Computed values

- rhombohedral NaLiNb2O6 (sodium lithium niobium oxide) (space group R3, rhombohedral), -3% uniaxial strain along [0001]: SevenNet-0 (machine-learned potential) V/N 11.8 A^3/atom
- monoclinic ScCu2GaO4 (scandium copper gallium oxide) (space group C2/m, monoclinic): SevenNet-0+D3(BJ) (machine-learned potential) V/N 12.0 A^3/atom
- orthorhombic potassium niobium oxide: LDA V/N 12.4 A^3/atom; vs experiment: volume 12.94 Å³/atom (diffraction)
- monoclinic CsLaNi4As4 (cesium lanthanum nickel arsenide) (space group C2/m, monoclinic): MACE-MPA-0 (machine-learned potential) V/N 19.8 A^3/atom
- 4H-silicon carbide, started as P63mc (form 1): non-SCC DFTB (tight binding) V/N 10.5 A^3/atom; vs experiment: SiC (R3m): volume 10.36 Å³/atom (diffraction)
- Au5AgSn2 (space group Amm2), at 5 GPa: SevenNet-0 (machine-learned potential) V/N 18.8 A^3/atom
- AlInGa2Sb4 (space group P222): r²SCAN V/N 24.6 A^3/atom
- trigonal S7SeW4 (space group P3m1, trigonal), +0.8% uniaxial strain along [1-100]: PET-OMat-S+D3(BJ) (machine-learned potential) V/N 18.0 A^3/atom